Calculated properties

neodymium hexaboride (NdB6) (space group Pm-3m) / DFT (PBE) / calculated density 4.890 g/cm3 / mean nearest-neighbour distance 1.854 Å / unit cell dimension a 4.141 Å / average of the 24 shortest interatomic distances from the Nd site 3.043 Å; vs lab value: density = 4.93 g/cm³ (cubic, 298 K), a = 4.126 Å (CaB6 type, single crystal, X-ray diffraction)
SiGe2 (space group Pnnm) / PET-OMAD-S (machine-learned potential) (remark: doubtful: it relaxed to a cell whose proportions differ from the given one's by over 8%) / V/N 18 Å3/atom
BaCaC2O6 (space group R-3m) / MACE-MPA-0 (machine-learned potential) / K_0 56 GPa; vs lab value: BaCaC2O6 (barytocalcite, monoclinic, P21/m): bulk modulus = 57 GPa (single crystal, 300 K, high-pressure single-crystal and powder XRD)
Tb3Fe2Si3 (space group Cmcm) / DFT (PBE) / V/N 19 Å3/atom
Rb2CaSnBr6 (space group P4/mmm) / PET-OMat-S (machine-learned potential) / formation energy from the elements -1.7 eV atom⁻¹
Sc4GaN5 (space group I4/mmm) / DFT (PBE) / formation energy from the elements -1.5 eV atom⁻¹
Na2TiO3 (space group C2/c), ε_[001] = +0.5%, uniaxial / DFT (PBEsol) / longest Ti–X distance (X = first-shell neighbor) 2.012 Å / average transverse strain -0.058 %
monoclinic HfO2 (space group P21/c), +1.5% uniaxial strain along [100] / DFT (PBE) / V/N 12 Å3/atom; vs lab value: unstrained HfO2 (P21/c): volume = 11.53 Å³/atom (diffraction)
CuWO4 (space group P-1), -1.5% biaxial strain in the (010) plane / DFT (PBE) / largest local spin magnetic moment μ_spin 0.611 Bohr magnetons / strain energy E_s 3.216 meV atom⁻¹ / direction-averaged in-plane stress σ_ip (positive for tension) -2.644 GPa; vs lab value: unstrained CuWO4 (triclinic cuproscheelite, P-1): ordered moment = 0.67 μB (for Cu)
Ag (space group Fm-3m) / DFT (PBEsol) / Poisson's ratio (Voigt–Reuss–Hill average) 0.363 / longitudinal wave speed c_L in a polycrystal 3.948 km s⁻¹ / transverse acoustic velocity v_T in polycrystalline form 1.828 km s⁻¹ / θ_D^el 240.0 K; vs lab value: Poisson's ratio = 0.38 (bulk), longitudinal speed of sound = 3.65 km/s (polycrystal, 295 K), transverse speed of sound = 1.656 km/s (298 K, quasi-isotropic), Debye temperature = 215 K (representative value)
potassium chlorostannate (K2SnCl6) (space group Fm-3m) / DFT (r2SCAN) (remark: doubtful) / harmonic mean of the directional hole effective masses 1.171 m0
baddeleyite-type TiO2 (space group P21/c), +0.8% biaxial strain in the (001) plane / DFT (PBE) / strain energy E_s 1.399 meV atom⁻¹ / direction-averaged in-plane stress σ_ip (positive for tension) 2.769 GPa
TiVNbN3 (space group P3m1) / PET-OMat-S (machine-learned potential) / elastic constant C44 162.2 GPa / Poisson's ratio (Voigt–Reuss–Hill average) 0.304 / longitudinal wave speed c_L in a polycrystal 8.139 km s⁻¹ / transverse acoustic velocity v_T in polycrystalline form 4.322 km s⁻¹ / θ_D^el 671.8 K
ordered In0.5Al0.5Sb (space group P3m1), +0.5% equibiaxial strain in (0001) / hybrid DFT (HSE06) / theoretical band gap 1.0 eV
iron(II) orthosilicate (Fe2SiO4) (space group I-42m), fixed Cu2SiO4 cell / DFT (PBE) / magnetic moment 1.1 μ_B/atom
ZnPbSSe (space group R3m) / DFT (PBEsol) / V/N 22 Å3/atom
CaMg2Sb2 (space group P-3m1) / DFT (PBEsol) / V/N 28 Å3/atom; vs lab value: volume = 28.51 Å³/atom (diffraction)
cadmium monosulfide (CdS) (space group P63mc) / DFT (PBEsol) (remark: doubtful) / average ε_∞ 6.376 / mean long-wavelength refractive index 2.525; vs lab value: CdS (phase not stated): refractive index = 2.5 (average index, visible); CdS (wurtzite, P63mc): electronic permittivity = 5.4
AuGaSeTe (space group P3m1) / PET-MAD-S 1.6 (machine-learned potential) / K_0 50 GPa
ZrMoN2 (space group R-3m), -1.5% biaxial strain in the (10-10) plane / DFT (PBE) / unit cell dimension a 3.231 Å / lattice constant c 14.81 Å / calculated density 8.146 g/cm3 / mean nearest-neighbour distance 2.214 Å / shortest bond length from Zr to its first coordination sphere 2.225 Å / longest Zr–X distance (X = first-shell neighbor) 2.246 Å
HfVMn (space group Imma), ε_[001] = +1%, uniaxial / WC / V/N 15 Å3/atom
ordered W0.75Mo0.25S2 (space group Imm2), +1% equibiaxial strain in (010) / PET-OMat-S+D3(BJ) (machine-learned potential) / strain energy E_s 3.022 meV atom⁻¹ / direction-averaged in-plane stress σ_ip (positive for tension) 2.668 GPa
double perovskite Ba2YBiO6 (space group Fm-3m), at 2.5 GPa / DFT (PBEsol) / V/N 15 Å3/atom; vs lab value: Ba2YBiO6 (Fm-3m) at ambient pressure: volume = 15.73 Å³/atom (diffraction)
molybdenum(IV) telluride (MoTe2), ultrathin sheet, uniaxially strained in-plane by +1.5%, normal to a shortest lattice vector, remaining dimensions unchanged / PW91 (remark: doubtful) / N(E) within ~0.2 eV of E_F 0.240 states/eV per atom